- AlNbO4 (F-43m): OFR2 formation energy -2.78 eV per atom
- NbRuIrCo (Pmmm), at 3 GPa: HISS lowest optical phonon at the zone centre (negative if imaginary) 164.3 cm⁻¹
- Y2NBi (P4/nmm), -2% biaxial strain in the (110) plane: r²SCAN strain normal to the (110) plane 0.544 %
- Ba6SrCa2Zn3 (Cmm2), under biaxial strain of +3% in the (001) plane: GGA-PBEsol volume 41.8 Å³ per atom
- α-BaZrP2O8 (C2/m): r²SCAN volume 15.0 Å³ per atom
- MnCo4Tl2In (Pmmm): r²SCAN (remark: doubtful) shear modulus (Hill average) 38.55 GPa, Young's modulus (Hill average) 103.0 GPa, Poisson's ratio (Hill average) 0.336, longitudinal speed of sound in a polycrystal 3.760 km/s, transverse speed of sound in a polycrystal 1.869 km/s, elastic Debye temperature 251.4 K
- infinite-layer CaCuO2, +1.6% (110) biaxial strain, out-of-plane dimension fixed: optB86b-vdW density of states within about 0.2 eV of the Fermi level 0.183 states/eV per atom, mean Fermi velocity 6.537 10⁵ m/s, energy relative to the unstrained cell 5.028 meV/atom, mean in-plane stress, positive in tension 4.512 GPa
- Sc3P2Se (Immm): r²SCAN volume 19.3 Å³ per atom
- CaPt2Zn3 (P6/mmm): WC density of states within about 0.2 eV of the Fermi level 0.326 states/eV per atom
- In4BSb5 (R3m): rMS-RPBEl (remark: doubtful: it includes the strain energy of another functional's geometry) formation energy 0.16 eV per atom
- InGaAlN3 (Pmm2): GGA-PBEsol formation energy -0.63 eV per atom
- Ca2MgO3 (Immm): r²SCAN (remark: doubtful: two programs disagree under PBEsol) lowest optical phonon at the zone centre (negative if imaginary) -32.28 cm⁻¹
- copper, under biaxial strain of +0.5% in the (110) plane: HSE12 theoretical band gap 0.00 eV [experiment: unstrained Cu (Fm-3m): band gap = 0 eV (a metal, no gap)]
- Al2InGaPSb3 (Amm2): AM05 volume 28.2 Å³ per atom
- Pt2AgAu (P2/m), +2% biaxial strain in the (001) plane: SOGGA volume 15.9 Å³ per atom
- Ti2TaCu6 (P6/mmm): PET-MAD-S 1.6 (machine-learned potential) lowest optical phonon at the zone centre (negative if imaginary) 41.32 cm⁻¹
- AgIr2CuAl4 (P4mm): HISS density of states within about 0.2 eV of the Fermi level 0.205 states/eV per atom
- Cs2KRhH6 (Fm-3m): vdW-DF2 theoretical smallest direct gap 2.375 eV
- Sb2S2Se (R-3m), P = 1 GPa: r2SCANh theoretical smallest direct gap 0.998 eV [experiment: Sb2S2Se (alloy, Pnma): band gap = 1.42 eV (film, optical transmission)]
- Au3AgNi2 (P4/mmm): r²SCAN lowest optical phonon at the zone centre (negative if imaginary) 55.85 cm⁻¹
- ordered LaZn0.5Cd1.5 (P-6m2): GGA-PBEsol longitudinal speed of sound in a polycrystal 3.468 km/s, transverse speed of sound in a polycrystal 1.941 km/s, elastic Debye temperature 221.8 K
- Ca3MgO4 (Cmmm): r2SCAN+D3(BJ) (remark: without LO-TO splitting) highest zone-center phonon frequency 545 cm⁻¹
- ZnAlSbTe (R3m): HSE theoretical smallest direct gap 1.991 eV
- Ca2HfZrSbP3 (Pm), -0.5% biaxial strain in the (001) plane: r²SCAN lowest optical phonon at the zone centre (negative if imaginary) 81.52 cm⁻¹
- Ba2GaNbO6 (Fm-3m): HISS theoretical band gap 5.57 eV
- La5AgS8 (F-43m): PET-MAD-S 1.6 (machine-learned potential) lowest optical phonon at the zone centre (negative if imaginary) 30.31 cm⁻¹
- LiSr2AsO (P4/mmm): GGA-PBEsol volume 20.7 Å³ per atom
- platinum diboride (Pmmn): GGA-PBEsol (remark: without LO-TO splitting) highest zone-center phonon frequency 755 cm⁻¹
- TaRhCoZn (I-4m2): MACE-MPA-0 (machine-learned potential) shear modulus (Hill average) 73.93 GPa, Young's modulus (Hill average) 199.7 GPa, elastic constant C11 275.7 GPa, elastic constant C12 183.3 GPa, elastic constant C13 202.6 GPa, elastic constant C33 281.9 GPa
- ordered GeS0.75Te0.25 (C2/m): DFT-LDA formation energy -0.36 eV per atom
- NbPdGa (P6_3/mmc): rSCAN volume 15.6 Å³ per atom
- Sr2IrRhN2 (Pmmm): r²SCAN density of states within about 0.2 eV of the Fermi level 0.316 states/eV per atom, Drude plasma energy (mean over directions) 5.365 eV, resistivity times mean free path, ρλ (mean over directions) 14.21 10⁻¹⁶ Ω m²